Simulation summary

With DFT-HSE06, we obtain for hexagonal CdSiN2 [P-6m2] (on the lattice of ZnSiN2) a calculated band gap of 0.0 eV.

Calculations on rhombohedral BiCsF4 [R-3m] (at 6 GPa) with rev-vdW-DF2 yield a volume of 18 Å³ per atom.

Calculations on monoclinic WNb2ZrN4 [Cm] with MACE-MPA-0 (machine-learned potential) yield a lowest optical phonon at the zone centre (negative if imaginary) of 84.08 cm⁻¹.

Calculations on orthorhombic CoLaSi2O7 [Cmme] with PBE+U yield a volume of 12 Å³ per atom.

Calculations on rhombohedral ZnSiN2 [R3m] with PBE+D3(BJ) yield a calculated band gap of 0.7 eV.

With HSE06@PBE, we obtain for monoclinic Al3InO6 [Cm] a calculated smallest direct gap of 5.073 eV.

With PBE+D3(BJ), we obtain for LiAuSe [P63/mmc] (remark: doubtful: it relaxed to a cell whose proportions differ from the given one's by over 8%) an energy of formation of -0.4 eV per atom.

Calculations on trigonal Al3P2As [P3m1] (-0.8% biaxial strain in the (0001) plane) with HSE06@PBE yield a calculated smallest direct gap of 3.260 eV.

Calculations on tetragonal Pb2SSe [P4/mmm] (+1.2% biaxial strain in the (110) plane) with PET-OMat-S (machine-learned potential) yield an energy relative to the unstrained cell of 3.203 meV/atom and a mean in-plane stress, positive in tension of 1.443 GPa.

Calculations on BaSeO [Cc] with MACE-MPA-0 (machine-learned potential) (remark: doubtful: it relaxed to a cell whose proportions differ from the given one's by over 8%) yield a lowest optical phonon at the zone centre (negative if imaginary) of 62.34 cm⁻¹.

With DFT-PBE, we obtain for hexagonal SiP2O7 [P63/m] a calculated band gap of 5.8 eV.

With PET-OMat-S (machine-learned potential), we obtain for tetragonal Al2Cu3Ni3 [P-4m2] (-1.5% biaxial strain in the (110) plane, other dimensions held) an energy relative to the unstrained cell of 6.185 meV/atom and a mean in-plane stress, positive in tension of -5.848 GPa.

Calculations on a two-dimensional (2D) nanosheet of MoWSe4 with DFT-PBE yield an ionization potential of 5.2 eV.

With PBE0@PBE, we obtain for orthorhombic AlGa4As5 [Imm2] (+2.25% uniaxial strain along [010]) a calculated smallest direct gap of 1.893 eV. In the lab, Al0.2Ga0.8As (alloy, F-43m) shows a band gap of 1.76 eV (film, low temperature, -400 mV bias, photocurrent onset).

Calculations on rhombohedral Ni2PdCo2 [R-3m] (at 10 GPa) with DFT-r2SCAN yield a volume of 11 Å³ per atom.

Calculations on orthorhombic MoWO6 [Pmn21] (-1% biaxial strain in the (010) plane) with r2SCAN+rVV10 yield a volume of 12 Å³ per atom.

With WC, we obtain for cubic InAg2Au [Fm-3m] a calculated band gap of 0.0 eV.

With DFT-r2SCAN, we obtain for a two-dimensional (2D) nanosheet of Ga3TeSeS an electron affinity of 3.7 eV.

With DFT-PBE, we obtain for LuCo9Si4 [I4/mcm] a lattice constant a of 7.669 Å and a lattice constant c of 11.41 Å.

Calculations on cuprite (Cu2O) (-1.5% biaxial strain in the (001) plane) with GW (G0W0 from PBE) yield a calculated smallest direct gap of 0.998 eV. When unstrained Cu2O (cubic, Pn-3m) is measured, the band gap is 2.17 eV (298 K).

Calculations on orthorhombic RePC [Pmm2] with DFT-PBE yield a lattice constant a of 2.827 Å, a lattice constant b of 4.932 Å, a lattice constant c of 5.510 Å, a density of 9.908 g/cm³ and a mean distance to the nearest neighbour of 1.827 Å.

With Stillinger-Weber (force field), we obtain for 18R-ZnS [R3m] (-0.5% uniaxial strain along [0001]) a volume of 20 Å³ per atom. Experimentally, unstrained ZnS (4-layer polytype, P63mc) has a volume of 19.81 Å³/atom (diffraction).

With DFT (LDA), we obtain for cubic Ag [Fm-3m] a density of states within about 0.2 eV of the Fermi level of 0.271 states/eV per atom and a mean Fermi velocity of 13.98 10⁵ m/s.

With DFT-r2SCAN, we obtain for monoclinic Mg2GeSiO6 [Cc] (+1.2% uniaxial strain along [010]) a volume of 11 Å³ per atom.